C6H8O2 (C2/c), at 8 GPa; r2SCAN+rVV10; mean atomic volume: 6.7 Å³ per atom [observed: C6H8O2 (C2/c) at ambient pressure: volume = 9.31 Å³/atom (150 K, diffraction)]
monoclinic TaCo$_2$N$_3$ (#12); r2SCAN meta-GGA; mean atomic volume: 9.0 Å³ per atom
rhombohedral NiPt$_3$Se$_8$ (#166); GFN1-xTB (tight binding); mean atomic volume: 17.8 Å³ per atom
monoclinic Ag$_2$BaGeSSe$_3$ (#8); r2SCAN meta-GGA; mean atomic volume: 26.1 Å³ per atom
KOsOCl4 (C2/m), -1.6% uniaxial strain along [010]; rev-vdW-DF2; mean atomic volume: 21.9 Å³ per atom
tetragonal Al$_4$NiCo$_5$Ti$_2$ (#139), +1.5% uniaxial strain along [001]; HISS (remark: doubtful: the cells may differ in a second way, such as a distortion that only some of them made, so their differences needn't come from the stated change); mean atomic volume: 11.6 Å³ per atom
rhombohedral CuPtCo$_3$ (#160), at 10 GPa; r2SCAN meta-GGA; mean atomic volume: 11.7 Å³ per atom
monoclinic C$_7$H$_8$N$_4$S (#4), at 2 GPa; r2SCAN+D3(BJ); mean atomic volume: 8.6 Å³ per atom [observed: C7H8N4S (P21) at ambient pressure: volume = 10.49 Å³/atom (296 K, diffraction)]
tetragonal AlSc$_4$AgSe$_8$ (#111); r2SCAN meta-GGA; mean atomic volume: 29.0 Å³ per atom
triclinic Cd$_2$Hg$_2$S$_2$TeSe (#1); PET-OMAD-S (machine-learned potential); mean atomic volume: 28.1 Å³ per atom
K2ScTlCl6 (R3), R3 order with 20% unlike pairs; r2SCAN meta-GGA; mean atomic volume: 31.1 Å³ per atom
hexagonal ordered Sn$_{0.5}$Ge$_{0.5}$ (#187); GFN1-xTB (tight binding); mean atomic volume: 28.3 Å³ per atom
Sn3SSe3Te2 (P3m1); r2SCAN+rVV10; mean atomic volume: 27.8 Å³ per atom
double perovskite TaAlSr$_2$O$_6$ (#225), +1% biaxial strain in the (110) plane; PET-OMAD-S (machine-learned potential); mean atomic volume: 11.9 Å³ per atom
monoclinic IrGe (#12); HSE06 hybrid DFT; mean atomic volume: 15.8 Å³ per atom [observed: IrGe (Pnma): volume = 15.37 Å³/atom (diffraction)]
tetragonal GaScAg$_2$S$_4$ (#121); DFT (PBEsol); mean atomic volume: 22.0 Å³ per atom